formula & space group & system & theory & remark & result & experiment \\
\hline
Sr2Sn & Fm-3m & - & r2SCAN & - & volume 43 Å³/atom & Sr2Sn (Pnma): volume 37.95 Å³/atom (diffraction) \\
Bi2TiO5 & I4mm & - & r2SCAN+rVV10 & - & density 6.76 g/cm³; energy above competing phases 173 meV/atom; cohesive energy 5.01 eV/atom & - \\
sodium arsenide (Na$_3$As) & P6$_3$/mmc & - & HSEsol & - & calculated band gap 0.7 eV & - \\
Cs$_2$VAs$_2$ & Ibam & - & r2SCAN+rVV10 & the magnetic order is undecided & largest atomic moment 1.33 μB; magnetisation 0.00 T; lead of parallel spins over the best other order -1 meV per magnetic atom & - \\
BaLaS2Cl & Pnma & - & r2SCAN+rVV10 & - & density 4.51 g/cm³; energy above competing phases 72 meV/atom; cohesive energy 5.39 eV/atom & - \\
Be$_2$PN$_3$ & Imm2 & - & PBE & - & bulk modulus 219 GPa & - \\
NiPtSe2 & P42/m & - & r2SCAN & - & shear modulus 37 GPa; Young's modulus 99 GPa & - \\
K$_6$(CO$_3$)$_2$(O$_2$) & C2 & spin-paired calculation & r2SCAN & - & formation energy -1.7 eV/atom & - \\